crystal & symmetry & theory & result & experiment \\
\hline
SmAlO3 & Pnma & r²SCAN & formation energy -3.6 eV/atom & formation enthalpy -1790 kJ/mol (perovskite, 298 K) \\
EuIG garnet & - & revPBE & volume 13 Å³/atom & volume 12.20 Å³/atom (diffraction) \\